Simulation summary

When TiPbO3 (P4mm) is measured, the volume is 12.67 Å³/atom (158 K, diffraction). PET-MAD-S 1.6+D3(BJ) (machine-learned potential) predicts that TiPbO3 in #38 has a cell volume per atom of 12 Å³/atom. r2SCAN meta-GGA predicts that Ag2CdSnTeS2Se in Cm (+1.2% uniaxial strain along [010]) has a ΔE vs. the undeformed cell of 0.494 meV atom⁻¹ and a uniaxial stress (tension positive) of 0.505 GPa. PET-OMat-S (machine-learned potential) gives a free-standing 2D crystal of NbS2 (uniaxially strained in-plane by +1%, normal to a shortest lattice vector) (remark: without LO-TO splitting) a highest optical phonon frequency at Γ of 377 cm-1. SevenNet-l3i5 (machine-learned potential) predicts that AgLaOSe in #129 has a ΔEf of -2.0 eV per atom. DFT (PBEsol) gives Ge2SnSeTe2 in #71 a lowest optical phonon frequency at Γ (imaginary shown as negative) of -56.92 cm-1. r2SCAN meta-GGA gives ScAu5S4 in #2 (at the lattice parameters of Au5AsS4) (remark: doubtful: the gap is so narrow that the bands may be crossed or inverted) a computed min. direct gap of 0.508 eV. DFT (PBEsol) gives LuSbO4 in #13 an average Sb-site bond length (4 nearest neighbors) of 1.985 Å. DFT (PBEsol) predicts that PtSn2NbTe7Se in #6 has an a of 5.753 Å, a cell parameter along the b axis of 8.000 Å, a lattice parameter c of 7.281 Å, a theoretical density of 7.421 g cm⁻³, a mean NN distance of 2.699 Å and a lattice parameter β (conventional cell) of 90.04 deg. rev-vdW-DF2 predicts that Al2Bi2Se5 in P-3m1 has an electronic DOS in a window of about ±0.2 eV centered on the Fermi energy of 0.295 states/eV per atom. DFT-LDA gives VTiZrSe6 in #8 a net spin moment of 0.1 μB/atom. PET-MAD-S 1.6 (machine-learned potential) predicts that SrAg2Al2 in P4/nmm has a cell volume per atom of 22 Å³/atom. DFT-LDA predicts that In2AuNi2Cu in #65 has an electronic DOS in a window of about ±0.2 eV centered on the Fermi energy of 0.596 states/eV per atom. HSE06 hybrid DFT gives LaGe in Cmcm a cell volume per atom of 27 Å³/atom. PBEsol+DMFT predicts that PdCo3 in #187 has a largest lasting magnetic moment of any d shell in the paramagnetic regime of 1.077 Bohr magnetons, a highest instantaneous on-site magnetic moment of the d electrons of 1.710 Bohr magnetons and a mass enhancement m*/m of 2.646. HSE06 hybrid DFT predicts that Pt4ZrSTe9 in Cm has a computed electronic band gap of 0.0 eV. In the lab, unstrained GaAgS2 (I-42d) shows a band gap of 2.76 eV (298 K). HSE06 hybrid DFT gives GaAgS2 in #160 (at the lattice parameters of AgAlS2) a computed electronic band gap of 1.6 eV. r2SCAN meta-GGA gives Ti7Te in #225 a theoretical density of 5.503 g cm⁻³, a mean NN distance of 2.912 Å, an a of 8.235 Å and an average Ti-site bond length (12 nearest neighbors) of 2.912 Å. r2SCAN meta-GGA predicts that a sheet of Mo2S2SeTe (+0.8% biaxial strain in its plane) has a fraction of incident light absorbed by the unsupported film at 589 nm of 7.867 % and a fraction of incident light absorbed by the unsupported film at 193 nm of 11.89 %. DFT (PBEsol) predicts that a free-standing 2D crystal of InC12 (at the lattice parameters of LiC12) has an electronic DOS in a window of about ±0.2 eV centered on the Fermi energy of 0.158 states/eV per atom. PET-MAD-S 1.6 (machine-learned potential) gives Mg2Ge2NSb3 in C2 a cell volume per atom of 25 Å³/atom. DFT-LDA gives Ni2Ru2CoRh in #8 (at p = 4 GPa) a net spin moment of 0.2 μB/atom. optB88-vdW predicts that Mo2W5Nb in #123 (remark: doubtful: it includes the strain energy of another functional's geometry) has an E − E(I4/mmm ordering) of 0.173 meV atom⁻¹. DFT (PBEsol) predicts that CoPt2Zn in P4mm has an electronic DOS in a window of about ±0.2 eV centered on the Fermi energy of 0.725 states/eV per atom, an average band velocity magnitude at EF of 3.955 10⁵ m/s, a spin polarization ratio near the Fermi energy of -46.68 % and a maximum site-projected spin moment of 1.607 Bohr magnetons. DFT (PBEsol) gives SnCs2Br4I2 in #139 a cell volume per atom of 38 Å³/atom.